At the PBEsol level, MgO3Zn2 (space group C2/m) ((001) plane strained biaxially by +1.5%) shows a V/N of 9.8 Å³ per atom.

According to PBE, AlInZn (space group P4mm) has a V/N of 21.1 Å³ per atom.

According to PBE+D3, CaCd2Sb2 (space group P-3m1) has a V/N of 28.5 Å³ per atom. Experimentally, CaCd2Sb2 (P-3m1) has a volume of 28.44 Å³/atom (diffraction).

At the PET-MAD-S 1.6 (machine-learned potential) level, sillimanite (Al2SiO5) (space group Pnma) shows a V/N of 10.4 Å³ per atom. In experiments on it, the volume is 10.37 Å³/atom (diffraction).

According to PET-MAD-S 1.6 (machine-learned potential), sodium thallide (space group I4_1/amd) (remark: doubtful) has a V/N of 26.3 Å³ per atom. Experiment gives NaTl (Fd-3m) a volume of 26.19 Å³/atom (diffraction).

According to PBE+D3(BJ), cadmium selenide (space group P3_221) has a V/N of 24.1 Å³ per atom. Measurements on CdSe (P63mc) find a volume of 28.05 Å³/atom (diffraction).

At the PBEsol level, CsP2Re2 (space group I4/mmm) shows a V/N of 21.8 Å³ per atom.

According to PBEsol, Ba2Zr2Hf3O12 (space group R-3) has a V/N of 13.8 Å³ per atom.